First-principles data

## Nb2S (C2/m)
PET-OMat-S (machine-learned potential) results
cell volume per atom: 17.9 Å³ per atom

## ZrFeNiSi2 (I-4m2)
MACE-MPA-0 (machine-learned potential) results
cell volume per atom: 13.8 Å³ per atom

## Sr2CuGa (R3m)
PET-MAD-S 1.6 (machine-learned potential) results
cell volume per atom: 33.3 Å³ per atom

## Ti2RhSi2 (C2/m)
r2SCAN results
cell volume per atom: 14.8 Å³ per atom

## Pb$_2$CN$_2$Br$_2$ (No. 12)
SG4 results
cell volume per atom: 22.6 Å³ per atom

## SnTi$_4$C$_2$Se (No. 187)
PET-OMat-S (machine-learned potential) results
cell volume per atom: 14.3 Å³ per atom

## Y4CS2 (Cmmm)
PBEsol results
cell volume per atom: 21.9 Å³ per atom

## Ba6MoWO12 (R-3)
PBEsol results
cell volume per atom: 18.0 Å³ per atom

## Cd6Se5Te (P31m)
PET-OMAD-S (machine-learned potential) results
cell volume per atom: 29.1 Å³ per atom

## RuTiSr$_2$O$_6$ (No. 123)
r2SCAN results
cell volume per atom: 12.0 Å³ per atom

## GaLiSi$_2$O$_6$ (No. 15)
r2SCAN results
cell volume per atom: 10.2 Å³ per atom
expt.: volume 10.12 Å³/atom (303 K, diffraction)

## InSbO2 (R-3m)
SevenNet-0 (machine-learned potential) results
cell volume per atom: 16.6 Å³ per atom

## Tl$_8$S$_2$TeSe (No. 2)
HSE06 results
remark: doubtful: it relaxed to a cell whose proportions differ from the given one's by over 8%
cell volume per atom: 35.1 Å³ per atom

## AlNiNO (No. 129)
PBEsol results
cell volume per atom: 10.4 Å³ per atom

## Zn$_2$NiScY$_2$ (No. 10)
HISS results
cell volume per atom: 20.4 Å³ per atom

## Pt$_2$NiRu$_5$ (No. 12)
PBEsol results
cell volume per atom: 13.4 Å³ per atom